Calculated properties

* tetragonal Cd3 Hf5 [P4/mmm]: PET-OMat-S (machine-learned potential) shear modulus (Hill average) 40.60 GPa, Young's modulus (Hill average) 104.9 GPa, elastic constant C11 158.7 GPa, elastic constant C12 36.09 GPa, elastic constant C13 67.99 GPa, elastic constant C33 101.7 GPa
* tetragonal Al9 Cu4 Ni1 Ru2 [P4mm]: revTPSS density of states within about 0.4 eV of the Fermi level 0.284 states/eV per atom
* SrAuBi [P-6m2]: DFT (r2SCAN) density of states within about 0.2 eV of the Fermi level 0.223 states/eV per atom, mean Fermi velocity 3.919 10⁵ m/s
* trigonal Al3 C2 P2 V1 [P-3m1]: r²SCAN+SOC density of states within about 0.4 eV of the Fermi level 0.326 states/eV per atom
* hexagonal Al1 Mg2 Zn1 [P6₃/mmc]: DFT (PBEsol) calculated band gap 0.00 eV
* trigonal F1 Ga1 S1 [P3m1], at 1 gigapascals: vdW-DF2 hole mass (harmonic mean over directions) 1.706 m_e
* Heusler NbCo₂Al [Fm-3m], uniaxially strained by -1.5% along [001]: vdW-DF-cx density of states within about 0.2 eV of the Fermi level 0.425 states/eV per atom, mean Fermi velocity 2.775 10⁵ m/s, spin polarisation near the Fermi level 28.81 %, largest spin moment on one atom 0.988 μB; vs experiment: unstrained NbCo2Al (Fm-3m): ordered moment 0.67 μB (for Co)
* monoclinic ordered Ga₀.₈₇₅Al₀.₁₂₅N [Cm], at 2 gigapascals: mBJ calculated band gap 3.36 eV
* rhombohedral B1 Ni4 [R-3m]: SevenNet-0 (machine-learned potential) energy of formation -0.07 eV/atom
* orthorhombic Co2 Fe3 Mn1 Pt4 [Pmm2]: DFT (PBEsol) (remark: doubtful: a reported test of magnetic order or of stability may not show what is said of it) net moment 1.03 μB/atom
* tetragonal Ag2 Al3 Mo2 Ni1 [P4mm]: PBEsol+SOC density of states within about 0.2 eV of the Fermi level 0.752 states/eV per atom, largest spin moment on one atom 0.589 μB, largest orbital moment on one atom, in size 0.030 μB
* hexagonal Al1 Rh1 Zr1 [P-62m]: DFT (r2SCAN) density of states within about 0.2 eV of the Fermi level 0.569 states/eV per atom
* rhombohedral Ni2 S1 Se2 [R-3m], at 6 gigapascals: DFT-LDA volume 14.5 Å³/atom
* orthorhombic Co1 In1 Sr1 [Pnma]: DFT (PBEsol) bulk modulus 58 GPa
* AuHg2AlS4 [I-42m]: DFT (r2SCAN) volume 23.4 Å³/atom
* rhombohedral C3 Ge3 Sn4 [R3m]: DFT (r2SCAN) volume 19.3 Å³/atom
* rhombohedral Co3 Nb2 Pt1 [R-3m], [1-100] axis strained by +2%, remaining dimensions unchanged: DFT (PBEsol) density of states within about 0.2 eV of the Fermi level 1.549 states/eV per atom, energy relative to the unstrained cell 6.711 meV/atom, uniaxial stress, positive in tension 8.221 GPa
* Li2CuPS4 [I-42m]: PBEsol0 calculated band gap 3.60 eV
* monoclinic F4 H2 K3 Lu1 [C2/m]: B3PW91 calculated smallest direct gap 6.095 eV
* rhombohedral Al3 As6 Ga4 Sb1 [R3m]: SevenNet-l3i5+D3(BJ) (machine-learned potential) lowest optical phonon at the zone centre (negative if imaginary) 29.55 cm⁻¹
* Mn2IrCo2NiAl2 [Imma]: SevenNet-l3i5 (machine-learned potential) (remark: without LO-TO splitting) top optical phonon 348 cm-1
* keatite (SiO₂), uniaxially strained by -4.5% along [110]: non-SCC DFTB (tight binding) energy relative to the unstrained cell 5.162 meV/atom, uniaxial stress, positive in tension -2.233 GPa
* Y3CuS6 [P-1]: DFT (r2SCAN) density 3.908 g/cm³, mean distance to the nearest neighbour 2.496 Å, lattice constant a 4.135 Å, lattice constant b 6.620 Å, lattice constant c 8.356 Å, mean distance from the S site to its first shell of neighbours 2.586 Å
* tetragonal Ag3 Au1 Ba2 Ge4 [P-4m2], at 1.5 gigapascals: DFT (PBEsol) density of states within about 0.2 eV of the Fermi level 0.472 states/eV per atom
* Ba2ZnO3 [P-3m1]: SevenNet-0+D3(BJ) (machine-learned potential) (remark: without LO-TO splitting) top optical phonon 413 cm-1
* rhombohedral F6 Mo1 Ni1 [R-3]: MACE-MPA-0 (machine-learned potential) bulk modulus 25 GPa
* monoclinic O2 Sn1 Zn1 [P2₁/m]: DFT-LDA lowest optical phonon at the zone centre (negative if imaginary) 69.09 cm⁻¹
* Ca3SiO [Pnma], -1.5% uniaxial strain along [100]: DFT (r2SCAN) energy relative to the unstrained cell 2.023 meV/atom, uniaxial stress, positive in tension -1.971 GPa
* Hf5Ag3 [P4/mmm], on the lattice of Hf5Zn3: DFT (r2SCAN) density of states within about 0.2 eV of the Fermi level 0.691 states/eV per atom
* C2HgN2 [I-42d]: rev-vdW-DF2 (remark: doubtful: it relaxed to a cell whose proportions differ from the given one's by over 8%) hole mass (harmonic mean over directions) 2.030 m_e
* trigonal Li1 Na1 S2 Zn1 [P3m1], biaxially strained by +0.75% in the (0001) plane: TASK mean electron mass 0.29 m_e
* triclinic Ag1 C2 Cu1 N2 O2 [P-1], ordered P-1 structure with 100% unlike-atom pairs: rev-vdW-DF2 hole mass (harmonic mean over directions) 1.597 m_e, energy relative to the C2/m order -9.567 meV/atom